DFT results

YSc$_{2}$InN$_{4}$ in I$\bar{4}$m2, No. 119 was studied in MACE-MPA-0 (machine-learned potential), where its volume equals 12.7 Å³ per atom. Within CHGNet 0.3.0 (machine-learned potential), WTiO$_{4}$ in Cmmm, No. 65 (remark: doubtful: it relaxed to a cell whose proportions differ from the given one's by over 8%) is found to have a volume of 11.5 Å³ per atom. Within revPBE, Zr$_{3}$TiO$_{8}$ in P$\bar{4}$m2, No. 115 (at 5 GPa) is found to have a volume of 11.1 Å³ per atom. Within PET-MAD-S 1.6 (machine-learned potential), V$_{3}$WC$_{4}$ in Pm$\bar{3}$m, No. 221 is found to have a volume of 9.4 Å³ per atom. hcp ruthenium (-1.6% biaxial strain in the (10-10) plane) was studied in GFN1-xTB (tight binding), where its volume equals 13.7 Å³ per atom. Measurements on unstrained Ru (P63/mmc) find a volume of 13.55 Å³/atom (diffraction). bismuth titanate in C2/m, No. 12 (-0.8% biaxial strain in the (001) plane) was studied in PET-OMat-S (machine-learned potential), where its volume equals 13.3 Å³ per atom. When unstrained Bi4Ti3O12 (Fmmm) is measured, the volume is 12.97 Å³/atom (diffraction). zinc-blende SiGe in F$\bar{4}$3m, No. 216 was studied in SevenNet-0 (machine-learned potential), where its volume equals 21.9 Å³ per atom. Within PBE, NiAs-type manganese selenide in P6$_{3}$/mmc, No. 194 (-1% uniaxial strain along [1-100]) is found to have a volume of 19.1 Å³ per atom. When unstrained MnSe (P63mc) is measured, the volume is 24.70 Å³/atom (diffraction). rock-salt vanadium nitride in Fm$\bar{3}$m, No. 225 was studied in CHGNet 0.3.0 (machine-learned potential), where its volume equals 8.8 Å³ per atom. Experimentally, it has a volume of 8.77 Å³/atom (diffraction). Ti$_{3}$AlN in Pm$\bar{3}$m, No. 221 (-3% uniaxial strain along [110]) was studied in RPBE, where its volume equals 14.3 Å³ per atom. AgAl in Pmmn was studied in PBE, where its volume equals 16.8 Å³ per atom. When AgAl (R-3m) is measured, the volume is 17.18 Å³/atom (diffraction). LiInBr$_{2}$ in P4/mmm, No. 123 was studied in PET-OMAD-S (machine-learned potential), where its volume equals 25.0 Å³ per atom. Within rev-vdW-DF2, WNiAl$_{3}$ in I4mm, No. 107 (at 7.5 GPa) is found to have a volume of 13.4 Å³ per atom. monoclinic nickel diphosphide (+1.6% biaxial strain in the (100) plane) was studied in MACE-MPA-0+D3(BJ) (machine-learned potential), where its volume equals 14.5 Å³ per atom. When unstrained NiP2 (C2/c) is measured, the volume is 14.59 Å³/atom (diffraction). normal spinel manganese gallate was studied in PET-OMat-S (machine-learned potential), where its volume equals 11.3 Å³ per atom. Within MS2, CsKCl$_{2}$ in R$\bar{3}$m, No. 166 (-0.5% biaxial strain in the (0001) plane) is found to have a volume of 36.4 Å³ per atom. enargite (Cu$_{3}$AsS$_{4}$) was studied in PET-MAD-S 1.6 (machine-learned potential), where its volume equals 18.1 Å³ per atom. As measured, it has a volume of 18.27 Å³/atom (diffraction). HgZn3S3Se in P3m1 was studied in PBEsol, where its volume equals 21.5 Å³ per atom. Within MACE-MPA-0 (machine-learned potential), Zn$_{4}$As$_{2}$S in P4/mmm, No. 123 is found to have a volume of 20.0 Å³ per atom. Within PBEsol, Cr2VTe4 in C2/m (-2% biaxial strain in the (001) plane) is found to have a volume of 21.7 Å³ per atom. AgAuClI in Pmm2 was studied in PBE+D3(BJ), where its volume equals 25.6 Å³ per atom. Mo$_{3}$AgS$_{3}$ in P6$_{3}$/m, No. 176 was studied in GFN1-xTB (tight binding), where its volume equals 18.2 Å³ per atom. ZrTiGe$_{2}$Si$_{2}$ in C2, No. 5 (+3% biaxial strain in the (001) plane) was studied in PBEsol, where its volume equals 16.6 Å³ per atom. BaPbH$_{6}$ in R$\bar{3}$m, No. 166 (at 8 GPa) was studied in PBE, where its volume equals 11.7 Å³ per atom. B$_{3}$P$_{2}$As in Cmc2$_{1}$, No. 36 was studied in r²SCAN, where its volume equals 12.3 Å³ per atom. Within PET-OMAD-S (machine-learned potential), LaSiGeTaO8 in I-4m2 (+0.75% biaxial strain in the (100) plane) is found to have a volume of 12.4 Å³ per atom. Within PBE, CoRh$_{2}$CuAl$_{8}$ in Cmmm, No. 65 (-2% biaxial strain in the (100) plane) is found to have a volume of 15.9 Å³ per atom. boron phosphide in P6$_{3}$/mmc, No. 194 was studied in rev-vdW-DF2, where its volume equals 15.8 Å³ per atom. Experiment gives BP (F-43m) a volume of 11.68 Å³/atom (diffraction). Within PBEsol, NaLiTa$_{2}$O$_{6}$ in R32, No. 155 is found to have a volume of 11.3 Å³ per atom. tetragonal Ruddlesden-Popper Sr$_{3}$Hf$_{2}$O$_{7}$ was studied in PBE, where its volume equals 14.9 Å³ per atom. Within PBE, NaAgBr$_{2}$ in P3m1, No. 156 is found to have a volume of 26.2 Å³ per atom. TaNbN$_{2}$ in Cm, No. 8 was studied in MACE-MPA-0 (machine-learned potential), where its volume equals 12.7 Å³ per atom.